{"formula": "Nb-Ni compound NbNi3", "sg": "Pmmn", "xc": "r²SCAN", "ΔH_f [eV atom⁻¹]": -0.3, "lab value": "formation enthalpy = -130 kJ/mol (give or take 0.049, by calorimetry)"}
{"formula": "NiAs-type PtSb", "sg": "P6_3/mmc", "case": "neutral interstitial H (H_i), Sb-rich environment, 32 atoms per supercell", "xc": "PBE", "formation energy [eV]": 1.1}
{"formula": "aluminum gallium nitride (Al3Ga2N5)", "sg": "R-3m", "case": "Mg substitutional on Ga (Mg_Ga), x_Mg = 25%", "xc": "RPBE", "remark": "doubtful", "cell spin magnetic moment [μB]": 0.115, "max. atomic spin moment m_s [μB]": 0.068}
{"formula": "BiSbBr6", "sg": "C2", "xc": "vdW-DF-cx", "lowest Γ-point phonon frequency excluding acoustic modes (imaginary reported as negative) [cm⁻¹]": 35.32}